{"compound": "NaZnSb (sodium zinc antimonide)", "space_group": "P4/nmm", "system": "Zn-site Au, sublattice concentration 1/8", "method": "r2SCAN", "lattice constant a [Å]": 4.391, "c-axis lattice parameter [Å]": 7.488, "mean dopant-site bond length (CN = 4) [Å]": 2.837, "ΔV_atom/V_atom [%]": -0.515}
{"compound": "perovskite TiYO3", "method": "PBE", "DOS within ~0.4 eV of EF [states/eV per atom]": 0.383, "spin polarisation in the vicinity of the Fermi level [%]": 78.06, "maximum local spin moment [μB]": 0.633, "lab value": "ordered moment 0.77 μB (powder, for Ti, low temperature, neutron diffraction)"}
{"compound": "RuNbTi4C3N3", "space_group": "Pm", "method": "PBE", "ΔEf [eV atom⁻¹]": -0.9}
{"compound": "TaN (tantalum(III) nitride)", "system": "(10-10) slab, ca. 8 Å thick, outermost tantalum exchanged for tungsten", "method": "PBE", "computed band-gap energy [eV]": 0.0}
{"compound": "ferroelectric lithium metatantalate (11-20)", "space_group": "R3c", "system": "d_slab = 7.7 Å", "method": "PBE0@PBE", "computed lowest direct band-gap energy E_dir [eV]": 5.641, "lab value": "bulk LiTaO3 (R3c): smallest direct gap 4.9 eV (298 K)"}
{"compound": "chalcopyrite silver indium disulfide (1 1 0)", "space_group": "I-42d", "system": "d_slab = 6.2 Å", "method": "PBEsol+D3(BJ)", "remark": "doubtful: it includes the strain energy of another functional's geometry", "surface energy σ [J/m^2]": 0.7}
{"compound": "beta-Ga2O3", "space_group": "C2/m", "method": "LDA", "remark": "doubtful: it includes the strain energy of another functional's geometry", "ΔEf [eV atom⁻¹]": -2.1, "lab value": "formation enthalpy -1089 kJ/mol (298 K, Kubaschewski thermochemical tables)"}
{"compound": "In3PAsSb", "space_group": "P3m1", "system": "In-site Cd (next to 1 As and 3 Sb), sublattice concentration 1/12", "method": "PBE", "remark": "doubtful: the moment doesn't fit the electron count, so bands are partly filled on this k-mesh", "total spin magnetic moment of the cell [μB]": 0.649, "maximum local spin moment [μB]": 0.175}